Simulation summary

| compound | symmetry | case | theory | remark | result | expt. |
|---|---|---|---|---|---|---|
| InAl2BP4 | R3m | at 4 GPa | sX-LDA | - | calculated minimum direct energy gap 0.429 eV | - |
| Au$_{4}$SnGe$_{3}$As$_{4}$ | P1, No. 1 | - | DFT (LDA) | doubtful: it includes the strain energy of another functional's geometry | ΔE$_{mix}$ vs. C2 AuSnAs and C2 AuGeAs 7.202 meV atom⁻¹ | - |
| MgZrIrAl | F-43m, No. 216 | cell parameters taken from MgZrIrIn | vdW-DF | - | calculated minimum direct energy gap 1.130 eV | - |
| Li$_{3}$F$_{2}$Cl | P-3m1, No. 164 | - | PET-MAD-S 1.6 (machine-learned potential) | - | elastic tensor component C$_{44}$ 30.76 GPa; isotropic Poisson ratio (VRH) 0.285; longitudinal wave speed c$_{L}$ in a polycrystal 6.060 km s⁻¹; transverse acoustic velocity v$_{T}$ in polycrystalline form 3.325 km s⁻¹; Debye temperature derived from elastic moduli 498.0 K | - |
| TiMo$_{3}$S$_{5}$Te$_{3}$ | P3m1, No. 156 | - | rVV10 | - | ΔE$_{f}$ -0.71 eV per atom | - |
| GeBiSe$_{3}$ | P-31m, No. 162 | - | r2SCAN+D3(BJ) | - | directional harmonic mean hole mass ⟨1/m$_{h}$*⟩⁻¹ 0.417 m0; largest normal-mode wavenumber at the simulation cell's Brillouin-zone center 323.8 1/cm | - |
| MgZnO2 | Pmmn | +3% biaxial strain in the (100) plane | LAK | - | calculated minimum direct energy gap 3.430 eV | MgZnO2 (alloy, P63mc): band gap = 4.5 eV (film) |
| Hf$_{3}$Zr$_{2}$S$_{6}$Se$_{4}$ | P3m1, No. 156 | P = 1 GPa | HSE06+D3(BJ) | - | lowest zone-centre optic mode frequency (negative when imaginary) 18.67 1/cm | - |
| Cs$_{2}$MgC$_{2}$O$_{6}$ | R-3m, No. 166 | - | AM05 | doubtful: it includes the strain energy of another functional's geometry | ΔE$_{f}$ -1.84 eV per atom | - |
| Ti$_{6}$NiAs$_{2}$ | P-62m, No. 189 | - | SCAN+rVV10 | - | calculated band gap 0.00 eV | - |
| ordered BaSe$_{0.75}$Te$_{0.25}$ | I4/mmm, No. 139 | +1% strain along [110], no Poisson relaxation | DFT (r2SCAN) | - | ΔE vs. the undeformed cell 0.738 meV atom⁻¹; uniaxial stress (tension positive) 0.608 GPa | - |
| Cs$_{2}$RbKF$_{4}$ | P2/m, No. 10 | - | DFT (r2SCAN) | - | mean F–neighbor distance (6 nearest neighbors) 2.878 Å | - |